Calculated properties

[r²SCAN] Co2AlGe2 (P-3m1): net magnetic moment = 0.00 μB per atom
[r2SCAN+rVV10] TlDyP₂Se₆ (P2₁): shear modulus = 16 GPa, Young's modulus = 40 GPa
[r2SCAN+rVV10] La2Ce2O7 (Fd-3m): lowest optical vibration at Γ = 80 cm⁻¹, highest vibration at Γ, with the longitudinal shift = 646 cm⁻¹
[r2SCAN+rVV10] KNa₅Ba₃O₆ (P2₁/m): shear modulus = 31 GPa, Young's modulus = 78 GPa
[r2SCAN+rVV10] CaSO4 (P6222): density = 2.59 g/cm³, energy above competing phases = 26 meV/atom, cohesive energy = 5.20 eV/atom [lab value: density = 2.5 g/cm³ (α-anhydrite III); CaSO4 (Cmcm): cohesive energy = 2887.8 kJ/mol (298.15 K, enthalpy of atomisation at 298 K)]
[HSE] AgZn₂GaS₄ (I4̄2m): net magnetic moment = 0.00 μB per atom
[r²SCAN] two-layer pseudowollastonite (calcium metasilicate): electronic permittivity by r2SCAN = 2.72
[r²SCAN] CaGe (P21/c): density = 3.81 g/cm³, energy above competing phases = 72 meV/atom, cohesive energy = 3.67 eV/atom
[r²SCAN] Ti8O15 (C2/m), (010) surface: work function = 4.00 eV
[r²SCAN] ScNi₄Ge₂(110) surface (P4₂/mnm), NM calculation: surface energy = 1.76 J/m²
[r²SCAN] AlGeAsO6 (P42nm): net magnetic moment = 0.00 μB per atom
[HSE] Mg₂GeSeBr₂Cl₂ (P3m1): calculated band gap = 2.81 eV
[r2SCAN+U] gamma′-V2O5 (Pnma), (100) surface, on: anion: adsorption energy of H on an anion = -0.88 eV
[r²SCAN] ZrMnFe(013) surface (Imma): surface energy = 2.06 J/m²
[r²SCAN] Ga(OH)₂Cl (Cc): bulk modulus = 50 GPa
[r²SCAN] MnNi₃Al₄ (P4/mmm) (remark: the magnetic order is undecided): net magnetic moment = 0.00 μB per atom
[r²SCAN] Nb3W2Si3C (P63/mcm), (11-22) surface: work function = 4.39 eV
[r2SCANh] Cd₇AlP₁₆ (P1): formation energy = -0.19 eV per atom
[r2SCAN+rVV10] tin telluride (P2₁3): formation energy = -0.25 eV per atom [lab value: SnTe (Fm-3m): formation enthalpy = -61.3 kJ/mol (298 K)]
[r²SCAN] Mo₂₄Se₃₁ (R3) (remark: the magnetic order is undecided): largest atomic moment = 0.16 μB, magnetisation = 0.02 T, size of the spin polarisation at Fermi level = 12 %, lead of parallel spins over the best other order = 2 meV per magnetic atom
[r²SCAN] nickel monophosphide (Pbca): bulk modulus = 163 GPa
[r2SCAN+rVV10] CsCl-type LaTl: net magnetic moment = 0.00 μB per atom
[r²SCAN] Ti₂Co₂SnTe (I4̄2d): bulk modulus = 149 GPa
[DD-r2SCANH with spin-orbit coupling] Ag₂BeSnO₄ (I4̄): excess of the least direct gap over the band gap by DD-r2SCANH = 0.20 eV
[r²SCAN] Sr₈O₇(O₂) (P4/mmm): density = 4.92 g/cm³, energy above competing phases = 23 meV/atom, cohesive energy = 5.15 eV/atom
[r2SCANh] trigonal magnesium antimonide: volume = 26.1 Å³ per atom [lab value: volume = 26.18 Å³/atom (diffraction)]
[r²SCAN] Hf₃ZrO₈ (P1): shear modulus = 115 GPa, Young's modulus = 294 GPa
[r²SCAN] 1T-NiTe2 (P-3m1), (0001) surface, slab: large: adsorption energy of O by r2SCAN = 1.90 eV, adsorption energy of OOH by r2SCAN = 4.35 eV, adsorption energy of O less that of OOH by r2SCAN = -2.45 eV
[HSE] Li5Ti2TaSi3O15 (Cmme): calculated band gap = 5.17 eV
[r²SCAN] MoZnGa₂ (I4/mmm): net magnetic moment = 0.00 μB per atom
[r²SCAN] AlTi2O5 (Cmcm): density = 3.88 g/cm³, energy above competing phases = 28 meV/atom, cohesive energy = 6.65 eV/atom, states at Fermi level = 0.26 per eV per atom
[r2SCAN+rVV10] SrSnSe₂ (P4/mmm): density = 5.26 g/cm³, cohesive energy = 4.09 eV/atom